Lattice constant c, by material and method

ErMn6Sn6 (P6/mmm): calculated: DFT-PBE 8.972 Å | experiment: 8.97 Å (hexagonal, ferrimagnetic, single crystal, 5 K, single-crystal neutron diffraction)
Rb3Au3Sb2 (R-3m): calculated: DFT-PBE 21.98 Å; DFT-PBEsol 21.8 Å | experiment: 21.69 Å (cell listed by Materials Cloud)
DyCoGa5 (P4/mmm): calculated: DFT-PBEsol 6.698 Å | experiment: 6.802 Å (HoCoGa5 type)
palmierite-type Ba3P2O8: calculated: DFT-PBEsol 21.01 Å; DFT-HSE06 21.04 Å; DFT-r2SCAN 21.06 Å | experiment: 20.988 Å (300 K, diffraction); 20.961 Å (diffraction); 21 Å
PrMo2Si2C (P4/mmm): calculated: DFT-r2SCAN 5.444 Å | experiment: 5.409 Å (295 K, diffraction)
NaC (I41/acd): calculated: DFT-PBEsol 12.5 Å; DFT-r2SCAN 12.49 Å; DFT-PBE 12.59 Å | experiment: 12.771 Å (diffraction); 12.701 Å (diffraction); 12.688 Å (tetragonal); 12.637 Å (10 K, powder X-ray diffraction)
Tl2HgSiTe4 (I-42m): calculated: DFT-r2SCAN 7.154 Å; DFT-PBEsol 6.985 Å; DFT-HSE06 7.145 Å | experiment: 7.04 Å (tetragonal)
TmCo4B4 (P42/nmc): calculated: DFT-PBE 6.935 Å | experiment: 6.98 Å (298 K)
anti-Ruddlesden-Popper Ca4Sb2O (I4/mmm): calculated: DFT-PBEsol 16.14 Å; DFT-HSE06 16.32 Å; DFT-r2SCAN 16.31 Å; DFT-PBE 16.38 Å | experiment: 16.342 Å
ThCr2Si2-type BaRh2As2: calculated: DFT-PBEsol 12.82 Å; DFT-r2SCAN 13.03 Å | experiment: 12.797 Å (tetragonal ThCr2Si2 type, 293 K, single crystal X-ray diffraction); 12.77 Å (tetragonal ThCr2Si2 type, single crystal X-ray diffraction)
TlInS2-III: calculated: DFT-r2SCAN 14.96 Å; DFT-PBEsol 14.64 Å | experiment: 14.91 Å (diffraction)
corundum-type In2O3 (R-3c): calculated: DFT-HSE06 14.56 Å; DFT-PBE 14.76 Å; DFT-r2SCAN 14.59 Å; DFT (LDA) 14.37 Å; DFT-PBEsol 14.54 Å | experiment: 14.51 Å (α, corundum); 14.52 Å (corundum type); 14.493 Å (powder XRD)
tetragonal CsPb2Cl5 (I4/mcm): calculated: DFT-PBEsol 14.76 Å | experiment: 14.767 Å (powder XRD)
BaS3 (P-421m): calculated: DFT-HSE06 4.206 Å; DFT-PBEsol 4.1 Å | experiment: 4.168 Å (single crystal, X-ray diffraction)
TbCo12B6 (R-3m): calculated: DFT-PBE 7.4 Å | experiment: 7.44 Å (SrNi12B6 type, 298 K); 7.453 Å (SrNi12B6 type, 298 K)
beta-ThSi2: calculated: r2SCAN+rVV10 4.17 Å; DFT-PBEsol 4.119 Å; DFT-PBE 4.159 Å; DFT (LDA) 4.108 Å; LAK 4.236 Å; PBE0 4.156 Å; HSEsol 4.133 Å; DFT-HSE06 4.157 Å | experiment: 4.126 Å (AlB2 type, low-temperature form); 4.22 Å (diffraction)